Computed values

According to PBEsol, CsNaWCl6 [P312] has an incompressibility of 12 GPa. At the PBEsol level, Cd4MgTe5 [I-4m2] shows an atomic volume of 34.0 Å³/atom. At the PBEsol level, cubic CaLaPdCu [F-43m, no. 216] shows an atomic volume of 22.3 Å³/atom. At the r2SCAN level, tetragonal Sr2MnO2Cl2 [I4/mmm, no. 139] (uniaxial strain ∥ [001]: -0.8%) shows a lattice constant a of 4.158 Å, a lattice constant c of 15.01 Å, a volumetric mass density of 4.262 g/cc, a mean nearest-neighbor separation of 2.429 Å, a shortest Mn–neighbor distance in the first coordination shell of 2.079 Å and a maximum first-shell Mn–neighbour separation r_max of 2.079 Å. Measurements on unstrained Sr2MnO2Cl2 (I4/mmm) find a = 4.092, c = 14.938 Å (150 K, neutron powder diffraction). According to PBEsol, tetragonal SrZrPd2 [P4/mmm, no. 123] (biaxial ε_∥ = -1.5%, (001) plane) has a wavenumber of the lowest-lying optical phonon at the Brillouin zone centre (negative if imaginary) of 69.22 cm^-1. According to PBEsol, orthorhombic SrO3 [Aea2, no. 41] has a total (electronic + ionic) dielectric constant of 10.1. According to r2SCAN, tetragonal K3InBr4 [I4/mmm, no. 139] (biaxial ε_∥ = +2.4%, (001) plane) (remark: without LO-TO splitting) has a maximum zone-center phonon frequency (no LO-TO splitting) of 127 cm^-1. At the PET-OMat-S (machine-learned potential) level, rhombohedral K3Cu3As2 [R-3m, no. 166] shows a formation enthalpy of -0.31 eV per atom. According to DD-r2SCANH, tetragonal LuOBr [P4/nmm, no. 129] has a theoretical band gap of 6.58 eV. According to PBEsol, cubic ordered Al0.25In0.75Sb [P-43m, no. 215] (remark: doubtful: two programs disagree under PBEsol) has a direction-averaged lattice contribution to the thermal conductivity at 300 K of 10.33 W/(m·K) and a directionally averaged lattice thermal conductivity at 300 K without isotope scattering of 10.38 W/(m·K). At the r2SCAN level, monoclinic ordered PbCdSe0.5S0.5Te [Pm, no. 6] shows an atomic volume of 28.2 Å³/atom. At the r2SCAN level, hexagonal Li3P [P6_3/mmc, no. 194] shows a formation enthalpy of -0.82 eV per atom. According to r2SCAN, rock-salt TaC [Fm-3m] (+1.5% uniaxial strain along [111]) has a wavenumber of the lowest-lying optical phonon at the Brillouin zone centre (negative if imaginary) of 527.0 cm^-1. According to PBEsol+DMFT, tetragonal SrNiGa3 [I4mm, no. 107] has a maximum PM-phase persistent d-shell moment of 0.057 Bohr magnetons, an instantaneous d-shell moment (maximum over sites) of 0.965 Bohr magnetons and an effective mass enhancement of 1.102. According to PBEsol, orthorhombic BeHF [I2_12_12_1, no. 24] (biaxial ε_∥ = -1%, (100) plane) has a total (electronic + ionic) dielectric constant of 3.7. At the PBEsol level, tetragonal Ti4Nb7Mo [I4/mmm, no. 139] shows a wavenumber of the lowest-lying optical phonon at the Brillouin zone centre (negative if imaginary) of -32.94 cm^-1.